Simulation summary

* AlB2-type HfB2 [P6/mmm], +1.6% biaxial strain in the (0001) plane: LDA volume 9.7 Å³/atom; vs measured: unstrained HfB2 (P6/mmm): volume = 9.90 Å³/atom (diffraction)
* CoAg [P3m1], -1.5% isotropic strain within the (0001) plane: EAM (force field) volume 14.0 Å³/atom
* ordered CdS$_{0.5}$Se$_{0.5}$ [Cm], Cm configuration, 50% heteroatomic pairs: PET-OMAD-S (machine-learned potential) volume 26.4 Å³/atom
* ordered Na$_{0.5}$Li$_{0.5}$BaAs [P-62m], +3% isotropic strain within the (10-10) plane: CHGNet 0.3.0 (machine-learned potential) volume 29.8 Å³/atom
* SnSi3O8 [P-4m2]: rigid-ion Morse (force field) volume 19.6 Å³/atom
* rock-salt LuS: PBEsol volume 18.7 Å³/atom; vs measured: volume = 18.85 Å³/atom (diffraction)
* ordered ZnGeAs$_{0.5}$P$_{1.5}$ [C2]: PBE volume 21.2 Å³/atom
* aluminium trichloride [C2/m, monoclinic]: MACE-MPA-0+D3(BJ) (machine-learned potential) volume 22.9 Å³/atom; vs measured: volume = 22.09 Å³/atom (diffraction)
* wurtzite ZnTe: MACE-MPA-0 (machine-learned potential) volume 29.9 Å³/atom; vs measured: volume = 27.59 Å³/atom (diffraction)
* KLaNBr [R3m], +1.6% biaxial strain in the (11-20) plane: PET-OMat-S+D3(BJ) (machine-learned potential) volume 25.4 Å³/atom
* Ni$_{2}$Al$_{5}$ [R-3m], +0.8% isotropic strain within the (0001) plane: EAM (force field) volume 14.0 Å³/atom
* MgGeO3 [C2/m]: PBEsol volume 10.1 Å³/atom; vs measured: MgGeO3 (C2/c): volume = 10.88 Å³/atom (293 K, diffraction)